DFT results

Q: What does PBEsol give for monoclinic MoSeO4 [No. 10] (under 2.5 GPa pressure)?
A: The net spin moment is 0.00 μ_B/atom.

Q: What does LDA give for an isolated sheet of germanium(II) selenide (GeSe)?
A: The E_vac − E_CBM is 3.62 eV.

Task: estimate the HSE06@PBE result for 10H-carborundum [No. 156] (uniaxial strain ε = -1% along [0001]).
Answer: calculated band gap 2.93 eV
When unstrained SiC (2H, P63mc) is measured, the band gap is 3.33 eV (indirect).

Task: estimate the rigid-ion Morse (force field) result for trigonal SnGeO4 [No. 150].
Answer: cell volume per atom 23.1 Å³/atom

Task: estimate the r2SCAN result for trigonal InAlSb2 [No. 156].
Answer: cell volume per atom 32.3 Å³/atom

Q: What does r2SCAN give for a sheet of HfZrSn2Te8 (-1.5% biaxial strain in its plane)?
A: The mean nearest-neighbour (NN) spacing is 2.892 Å, the distance between the outermost atomic planes is 3.664 Å, the distance from hafnium to the closest atom in its first coordination shell is 2.849 Å and the distance from hafnium to the furthest atom in its first coordination sphere is 2.924 Å.

Task: estimate the MACE-MPA-0 (machine-learned potential) result for tetragonal YVAs2 [No. 123] (under biaxial strain of -1.5% in the (001) plane).
Answer: strain energy 6.140 meV per atom and mean in-plane stress (negative in compression) -3.256 GPa

Q: What does MACE-MPA-0 (machine-learned potential) give for rhombohedral FeZnTe2 [No. 160] (remark: not the ground state)?
A: The C44 is 19.19 GPa, the Poisson's ratio from the Hill-averaged bulk and shear moduli is 0.299, the vL (polycrystal) is 3.620 km s⁻¹, the transverse elastic wave velocity in the polycrystal is 1.938 km s⁻¹ and the θD from the mean sound velocity is 210.5 K.

Q: What does PBE+D3(BJ) give for MoReS4 [P-3m1] (at 2 GPa)?
A: The cell volume per atom is 16.4 Å³/atom.

Task: estimate the rev-vdW-DF2 result for WCrSb2Cl2 [P-6m2].
Answer: mass density 6.832 g/cc, mean nearest-neighbour (NN) spacing 2.657 Å, unit-cell edge length a 3.317 Å, cell length c 14.04 Å and average of the 6 shortest interatomic distances from the Cr site 2.487 Å

Q: What does MACE-MPA-0 (machine-learned potential) give for hexagonal Ta3Mn3Sn2 [No. 187]?
A: The bulk modulus B is 107 GPa.

Q: What does PBE0@PBE give for an isolated sheet of GeSb2SeTe3 (remark: doubtful)?
A: The ionisation energy is 6.05 eV.

Task: estimate the PBEsol result for orthorhombic TaPdSi4 [No. 22] (under 20 GPa pressure).
Answer: unit-cell edge length a 4.543 Å, lattice parameter b 7.742 Å, cell length c 8.892 Å, mass density 8.490 g/cc, mean nearest-neighbour (NN) spacing 2.542 Å and average of the 10 shortest interatomic distances from the Ta site 2.595 Å

Q: What does MACE-MPA-0 (machine-learned potential) give for rhombohedral SrSnHfZrO6 [No. 160]?
A: The heat of formation is -3.03 eV per atom.

Task: estimate the LDA result for orthorhombic SrPbTiSnO6 [No. 25] (under biaxial strain of -3% in the (001) plane).
Answer: directionally averaged hole effective mass (harmonic mean) 0.527 m_e and mean in-plane stress (negative in compression) -9.072 GPa

Q: What does r2SCAN give for tetragonal BaCdBiF [No. 129] (remark: doubtful: the cell is unstable against strain in DFT)?
A: The C44 is 15.34 GPa.

Task: estimate the MACE-MPA-0 (machine-learned potential) result for monoclinic NbReGe2Si2 [No. 8].
Answer: lowest zone-center optical phonon frequency (negative if imaginary) 100.2 cm^-1

Q: What does LDA give for rhombohedral Ga4Br7 [No. 166]?
A: The calculated lowest direct bandgap is 1.954 eV.

Task: estimate the GFN1-xTB (tight binding) result for AuCu5Br6 [P3m1].
Answer: bulk modulus B 47 GPa

Task: estimate the PBE result for tetragonal BaSrOSe [No. 123] (remark: doubtful).
Answer: directionally averaged hole effective mass (harmonic mean) 0.989 m_e

Q: What does PBE give for theta-tantalum(III) nitride (-3% equibiaxial strain in (0001), other strain components zero)?
A: The calculated band gap is 0.00 eV.
Measurements on unstrained TaN (ε, hexagonal, P-62m) find a band gap of 0 eV (a metal, no gap).

Q: What does PET-OMat-S (machine-learned potential) give for rhombohedral Ru4GeSi3 [No. 146] (remark: without LO-TO splitting)?
A: The highest Γ-point phonon frequency is 420 cm^-1.

Task: estimate the LDA result for an isolated sheet of Mg2Cd2I5Cl3 (+4% in-plane biaxial strain).
Answer: E_vac − E_CBM 4.11 eV

Task: estimate the PBE result for cubic gallium monophosphide (GaP) [No. 205].
Answer: cell volume per atom 19.5 Å³/atom
Experiment gives GaP (F-43m) a volume of 20.24 Å³/atom (diffraction).

Q: What does PET-OMat-S (machine-learned potential) give for orthorhombic CdHg3S3Te [No. 25]?
A: The cell volume per atom is 23.6 Å³/atom.

Q: What does rSCAN give for hcp rhenium [No. 194] (under 10 GPa pressure)?
A: The density of electronic states g(E) within roughly 0.2 eV on either side of the Fermi level is 0.787 states/eV per atom and the average electron speed at the Fermi level is 5.881 10⁵ m/s.

Task: estimate the PBE0@PBE result for tetragonal MgAs2O6 [No. 136].
Answer: calculated lowest direct bandgap 3.187 eV

Q: What does PBE give for WZ aluminium arsenide?
A: The θD from the mean sound velocity is 378.3 K.
In experiments on AlAs (sphalerite, F-43m), the Debye temperature is 417 K.

Task: estimate the GFN1-xTB (tight binding) result for β-trisilicon tetranitride (+1.6% equibiaxial strain in (0001), other strain components zero).
Answer: calculated lowest direct bandgap 4.860 eV
Experiment gives unstrained Si3N4 (c (cubic), Fd-3m) a band gap of 4.8 eV.

Task: estimate the PBEsol result for zinc-blende boron monoarsenide (under +2.25% shear between [001] and [110]).
Answer: calculated band gap 0.96 eV
Experimentally, unstrained BAs (cubic (zinc blende), F-43m) has a band gap of 1.82 eV (single crystal, 300 K, UV-visible absorption).

Q: What does r2SCAN give for tetragonal LaPd2As2 [No. 139]?
A: The lowest zone-center optical phonon frequency (negative if imaginary) is 35.04 cm^-1.

Task: estimate the PBEsol+D3(BJ) result for body-centered cubic strontium (under biaxial strain of -0.8% in the (001) plane).
Answer: density of electronic states g(E) within roughly 0.2 eV on either side of the Fermi level 1.123 states/eV per atom